{"formula": "orthorhombic CaPdAu4", "sg": "Amm2", "xc": "PET-OMat-S (machine-learned potential)", "maximum zone-centre vibrational frequency of the computational cell [1/cm]": 195.2}
{"formula": "monoclinic GaSb3Se3Te3", "sg": "Pm", "xc": "BEEF-vdW", "ΔE_f [eV/atom]": -0.19}
{"formula": "monoclinic V2TaNbC4", "sg": "P2/m", "xc": "r2SCAN", "density of electronic states g(E) within roughly 0.2 eV on either side of the Fermi level [states/eV per atom]": 0.405}
{"formula": "orthorhombic La2RuP", "sg": "Amm2", "xc": "PBEsol", "remark": "doubtful", "electrical resistivity at 300 K [μΩ cm]": 145.0}
{"formula": "orthorhombic Na2PdClBr3", "sg": "Amm2", "xc": "r2SCAN", "ΔE_f [eV/atom]": -1.32}
{"formula": "tetragonal AgCu2Al", "sg": "P4/mmm", "xc": "vdW-DF3-opt1", "density of electronic states g(E) within roughly 0.2 eV on either side of the Fermi level [states/eV per atom]": 0.281, "avg. Fermi velocity v_F [10⁵ m/s]": 10.73}
{"formula": "monoclinic TaNb3Ga4", "sg": "Cm", "xc": "r2SCAN", "ΔE_f [eV/atom]": -0.38}
{"formula": "rhombohedral RbIrS2", "sg": "R-3m", "xc": "LC-ωPBE", "theoretical smallest valence-to-conduction band gap at the same k-point [eV]": 7.847}
{"formula": "LiBeP", "sg": "R-3m", "xc": "PET-OMAD-S+D3(BJ) (machine-learned potential)", "V/N [A^3/atom]": 12.5, "lab value": "LiBeP (P4/nmm): volume = 13.15 Å³/atom (diffraction)"}
{"formula": "PNO", "sg": "I212121", "case": "+1% biaxial strain in the (010) plane", "xc": "r2SCAN", "remark": "without LO-TO splitting", "ω_max(Γ) [1/cm]": 1300}
{"formula": "tetragonal SiC", "sg": "P-4m2", "xc": "PBEsol+SOC", "theoretical band gap [eV]": 0.00, "lab value": "SiC (phase not stated): band gap = 2.3 eV (298 K, one of two polymorphs)"}
{"formula": "orthorhombic Nb3Al5", "sg": "Cmmm", "xc": "PET-OMAD-S (machine-learned potential)", "bulk modulus K [GPa]": 129}
{"formula": "rhombohedral Ti2FeAl3", "sg": "R-3m", "xc": "MVS", "total magnetic moment per atom [μ_B/atom]": 0.71}
{"formula": "tetragonal BaSrLa4Zn2O10", "sg": "I422", "xc": "PBEsol+U", "theoretical smallest valence-to-conduction band gap at the same k-point [eV]": 3.398}
{"formula": "trigonal PtNiCuAl3", "sg": "P3m1", "case": "+1.2% strain applied along the [1-100] axis", "xc": "r2SCAN", "density of electronic states g(E) within roughly 0.2 eV on either side of the Fermi level [states/eV per atom]": 0.239, "direction-averaged Drude plasma frequency [eV]": 6.070, "orientationally averaged ρλ figure of merit [10⁻¹⁶ Ω m²]": 12.28, "uniaxial stress σ (positive in tension) [GPa]": 1.411}
{"formula": "antiperovskite Ca3SnO", "xc": "PET-OMAD-S (machine-learned potential)", "Hill shear modulus [GPa]": 46.12, "VRH-averaged elastic modulus E [GPa]": 110.0, "C11 [GPa]": 109.2, "C12 [GPa]": 34.59, "C44 [GPa]": 53.13, "VRH Poisson's ratio": 0.192}
{"formula": "monoclinic Ta9Sn2Pb", "sg": "C2/m", "case": "(100) in-plane biaxial strain of -3.6%, no out-of-plane cell relaxation", "xc": "PET-OMAD-S (machine-learned potential)", "wavenumber of the lowest-lying optical phonon at the Brillouin zone centre (negative if imaginary) [1/cm]": 42.91}
{"formula": "cubic Rh4Sn3Pb5", "sg": "P-43m", "xc": "HSE06", "Debye temperature from elastic constants [K]": 180.8}
{"formula": "Ti2Se3", "sg": "R-3c", "xc": "HSE06", "ΔE_f [eV/atom]": -1.29}
{"formula": "orthorhombic MgYGaO4", "sg": "Imma", "case": "same cell size and shape as MgScGaO4", "xc": "PBEsol", "theoretical band gap [eV]": 2.99}
{"formula": "trigonal In2Al4P5Bi", "sg": "P3m1", "xc": "PET-OMAD-S (machine-learned potential)", "remark": "without LO-TO splitting", "ω_max(Γ) [1/cm]": 440}
{"formula": "HfV4Mo3", "sg": "P4/mmm", "xc": "r2SCAN", "V/N [A^3/atom]": 15.0}
{"formula": "monoclinic NbOCl2Br", "sg": "C2/m", "case": "pressurized to 2 GPa", "xc": "HSE06+D3(BJ)", "V/N [A^3/atom]": 21.4}
{"formula": "cubic LaPdP", "sg": "F-43m", "xc": "HSE06", "theoretical smallest valence-to-conduction band gap at the same k-point [eV]": 1.618, "m_h* (harmonic average over directions) [m_0]": 0.206}
{"formula": "tetragonal Au2Sn", "sg": "I4/mcm", "xc": "PBEsol", "electrical resistivity at 300 K [μΩ cm]": 19.0}
{"formula": "Be3Mg2CdSe6", "sg": "C2", "xc": "PBEsol", "total (electronic + ionic) dielectric constant": 8.8}
{"formula": "tetragonal NaLi2BrI2", "sg": "I4/mmm", "case": "pressurized to 1 GPa", "xc": "AM05", "V/N [A^3/atom]": 25.7}
{"formula": "La4P3Sb", "sg": "Cmmm", "xc": "HSE06", "V/N [A^3/atom]": 29.4}
{"formula": "cubic MgCd3Se4", "sg": "P-43m", "xc": "PET-OMAD-S (machine-learned potential)", "remark": "without LO-TO splitting", "ω_max(Γ) [1/cm]": 270}
{"formula": "Heusler TiCo2Ga", "case": "+3% biaxial strain parallel to (001)", "xc": "PBEsol+DMFT", "theoretical band gap [eV]": 0.00}
{"formula": "cubic Li2MgGa", "sg": "Fm-3m", "xc": "HSE12s", "remark": "without LO-TO splitting", "ω_max(Γ) [1/cm]": 359}
{"formula": "monoclinic KH2N", "sg": "P2_1/m", "xc": "HSE06", "theoretical smallest valence-to-conduction band gap at the same k-point [eV]": 3.743}